Simulation summary

MACE-MPA-0+D3(BJ) (machine-learned potential) predicts that BaSrZrTiO6 (Pmm2) has a volume of 13.8 Å³/atom.
PET-OMAD-S (machine-learned potential) gives Ca$_{4}$SiI$_{2}$Br$_{2}$ (P$\bar{4}$2m) a volume of 37.6 Å³/atom.
PET-MAD-S 1.6+D3(BJ) (machine-learned potential) predicts that Ca$_{2}$SeS (P4/mmm) has a volume of 24.2 Å³/atom.
PET-OMat-S (machine-learned potential) gives NaBiSSe (R3m) a volume of 26.0 Å³/atom.
DFT-LDA predicts that zinc blende indium antimonide has a volume of 34.0 Å³/atom. Experimentally, it has a volume of 33.98 Å³/atom (diffraction).
GGA-PBEsol predicts that Au2P3TeI2 (Pm) has a volume of 25.1 Å³/atom.
PET-OMAD-S (machine-learned potential) gives 2H-aluminum nitride a volume of 10.5 Å³/atom. Experiment gives it a volume of 10.43 Å³/atom (diffraction).
GGA-PBE gives GaAl$_{4}$Sb$_{5}$ (R3m) a volume of 30.2 Å³/atom.
SevenNet-l3i5+D3(BJ) (machine-learned potential) gives Ti$_{2}$GeO$_{6}$ (C222) a volume of 18.9 Å³/atom.
MACE-MPA-0 (machine-learned potential) predicts that fluorite-type Al$_{2}$Au has a volume of 18.5 Å³/atom. When it is measured, the volume is 18.00 Å³/atom (diffraction).
MACE-MPA-0 (machine-learned potential) gives Nb3Mo4 (C2/m) a volume of 16.6 Å³/atom.
DFT-LDA predicts that chalcopyrite cadmium germanium arsenide has a volume of 24.3 Å³/atom.
GGA-PBEsol predicts that tantalum arsenide (TaAs) (I4$_{1}$md) has a volume of 17.1 Å³/atom.
SevenNet-0 (machine-learned potential) gives NbSiC$_{2}$ (P6$_{3}$mc) (remark: doubtful: it relaxed to a cell whose proportions differ from the given one's by over 8%) a volume of 12.1 Å³/atom.
GGA-PBEsol predicts that 4H-Ag (P63/mmc) has a volume of 16.6 Å³/atom. In experiments on it, the volume is 18.04 Å³/atom (diffraction).
GGA-PBEsol gives SnPbSi$_{4}$Ge$_{6}$ (Cm) a volume of 23.7 Å³/atom.
GGA-PBEsol predicts that Ga$_{3}$AlP$_{4}$ (Amm2) has a volume of 20.2 Å³/atom.
GGA-PBE predicts that ZnHgTe$_{2}$ (P$\bar{4}$m2) has a volume of 33.4 Å³/atom.
GGA-PBEsol predicts that HfZr2Si3N8 (P1) has a volume of 11.6 Å³/atom.
GGA-PBEsol gives matlockite-type BaFCl a volume of 22.8 Å³/atom. In experiments on it, the volume is 23.56 Å³/atom (diffraction).
GGA-PBEsol gives Hf$_{3}$Ti$_{3}$Cr$_{2}$N$_{8}$ (Immm) a volume of 10.0 Å³/atom.
GGA-PBE gives HfZrTi$_{2}$O$_{8}$ (P2) a volume of 13.0 Å³/atom.
GGA-PBEsol gives Mg$_{2}$CdC$_{3}$N$_{6}$ (C2/m) a volume of 11.6 Å³/atom.
SevenNet-0 (machine-learned potential) predicts that Al$_{3}$GaO$_{6}$ (R3) has a volume of 9.1 Å³/atom.